Simulation summary

Compound  Symmetry  Functional  Calculated energy band gap [eV]  observed
Am₃AsSe₂  No. 71  r²SCAN+rVV10  0.00  -
PbS₃  No. 11  GW (G₀W₀@r²SCAN)  0.83  -
Y₂Ti₂O₅S₂  No. 139  HSE06  1.96  band gap = 1.9 eV (Ruddlesden-Popper type layered perovskite, tetragonal, powder, UV-vis diffuse reflectance spectroscopy)
K₃Be₂F₈  No. 166  HSE06  0.00  -
BaRhIn  No. 12  r2SCAN  0.00  -
Sr₃GeO₅  No. 215  HSE06  3.84  -
La₂AgAuSn₂  No. 156  HSE06  0.00  -
RhPtAg  No. 129  HSE06  0.00  -
SrZnAs₂  No. 62  r2SCAN  0.00  -
CaMgF₄  No. 15  HSE06  9.29  -
Mn₈Fe₃N₈  No. 12  HSE06  0.00  -
AgCuInGaTe4  I-4  HSE06  1.10  -
Li₃NbO₄  No. 12  HSE06  3.85  -
RbMnThSe₃  No. 63  HSE06  0.00  -
C₈H₁₆CuN₄O₂  No. 2  HSE06  3.54  -
KSrCuBr₄  No. 11  HSE06  3.96  -
K₃Nb₃Si₂O₁₃  No. 190  HSE06  3.71  -
YRuIn₂  No. 63  r2SCAN  0.00  -
VNi₄Pt₃  No. 139  r2SCAN  0.00  -
PaOCl  No. 12  r²SCAN+rVV10  0.23  -
RbScS₂  No. 166  HSE06  2.80  -
C₈H₇CoNO₅  No. 2  HSE06  3.58  -
Ca₄MnFe₃Si₁₀O₃₀  No. 1  HSE06  2.23  -
WPd₂Pt₃  No. 65  r2SCAN  0.00  -
MgHgS2  R-3m  HSE06  2.54  -
C₁₀H₁₀Br₂Cl₆N₂Sn  No. 14  HSE06  4.21  -
Ac₃AuSiS₇  No. 173  r²SCAN+rVV10  2.19  -
K₂Mn(SO₄)₂·2H₂O  No. 2  HSE06  5.90  -
double perovskite Sr₂CuTeO₆  -  HSE06  3.53  -
C₂₁H₁₄O₅  No. 2  HSE06  3.07  -
MnCr₂HfS₆  No. 146  r2SCAN  0.57  -
Ag3Cu2PuO6  C2/m  HSE06  2.30  -